Calculated properties

When hexagonal Y$_{4}$As$_{2}$S$_{3}$ (P$\bar{6}$m2) is calculated with PBEsol, the cell volume per atom is 24.5 Å3/atom. When orthorhombic Li$_{2}$PdP$_{2}$O$_{7}$ (Imma) (uniaxial strain ∥ [100]: +0.75%) is calculated with PET-OMAD-S (machine-learned potential), the cell volume per atom is 12.6 Å3/atom. Measurements on unstrained Li2PdP2O7 (Imma) find a volume of 11.42 Å³/atom (diffraction). We ran PBE on HfSnGe2O8 (P2/m) and found that its cell volume per atom is 11.3 Å3/atom. When rock-salt YTe (Fm-3m) is calculated with PET-OMAD-S (machine-learned potential), the cell volume per atom is 27.9 Å3/atom. In experiments on it, the volume is 28.57 Å³/atom (diffraction). We ran PBE on In (Im-3m) (+2% uniaxial strain along [111]) and found that its cell volume per atom is 27.3 Å3/atom. As measured, unstrained In (I4/mmm) has a volume of 26.14 Å³/atom (diffraction). We ran SevenNet-0 (machine-learned potential) on cubic WZn$_{3}$ (Pm$\bar{3}$m) and found that its cell volume per atom is 14.5 Å3/atom. When orthorhombic K$_{2}$CuAs (Cmcm) (under an applied pressure of 4.5 GPa) is calculated with PBEsol, the cell volume per atom is 23.5 Å3/atom. When Au3PdCu4Sn4 (Amm2) is calculated with PBEsol, the cell volume per atom is 17.3 Å3/atom. When trigonal In$_{2}$PAs (P3m1) is calculated with CHGNet 0.3.0 (machine-learned potential), the cell volume per atom is 28.0 Å3/atom. When rhombohedral BaLaSn$_{2}$O$_{6}$ (R32) (under an applied pressure of 3 GPa) is calculated with PBE, the cell volume per atom is 14.8 Å3/atom. When monoclinic SnSiGe$_{2}$O$_{8}$ (C2/m) (ordered, space group C2/m, 67% unlike pairs) is calculated with PBE, the cell volume per atom is 10.0 Å3/atom. We ran LDA on rock-salt SnTe (Fm-3m) (+0.8% uniaxial strain along [110]) and found that its cell volume per atom is 30.9 Å3/atom. In experiments on unstrained SnTe (Fm-3m), the volume is 31.11 Å³/atom (diffraction). We ran PBE+U on orthorhombic Sr$_{2}$Gd$_{2}$Pd$_{5}$P$_{5}$ (Cmcm) and found that its cell volume per atom is 19.5 Å3/atom. We ran PBE on NbWO4 (I-4m2) and found that its cell volume per atom is 11.5 Å3/atom. When rock-salt ZrN is calculated with optB88-vdW, the cell volume per atom is 12.1 Å3/atom. As measured, ZrN (Fm-3m) has a volume of 11.99 Å³/atom (diffraction). When tetragonal TiNbN$_{2}$ (I4$_{1}$/amd) is calculated with PBE, the cell volume per atom is 10.2 Å3/atom.